Computed values

r²SCAN+rVV10 gives CuAuI₄ in C2/c, #15 a theoretical band gap of 0.08 eV.
r²SCAN+rVV10 gives K₂MnBr₆ in Fm3̄m, #225 a density of 3.89 g/cm³, an energy above competing phases of -30 meV/atom and a cohesive energy of 2.93 eV/atom.
As measured, Au3In (Pmmn) has a volume of 17.98 Å³/atom (diffraction). DFT (r2SCAN) predicts that Au₃In in I4/mmm, #139 has a volume of 18.4 Å³ per atom.
r²SCAN+U predicts that Mg2MnWO6 in R3 has a density of 5.89 g/cm³.